DFT results

Task: estimate the PBEsol result for the (10-10) surface of wurtzite GaN (P63mc) (11.2 Å film).
Answer: E_vac − E_CBM 4.26 eV
Measurements on the (10-10) surface of GaN (P63mc) find an electron affinity of 4.06 eV ((10-10) face, scanning tunnelling spectroscopy in vacuum).

Q: What does LDA give for the (10-10) surface of 4H-Ge (3.5 Å film, hydrogen-capped)?
A: The E_vac − E_CBM is 3.23 eV.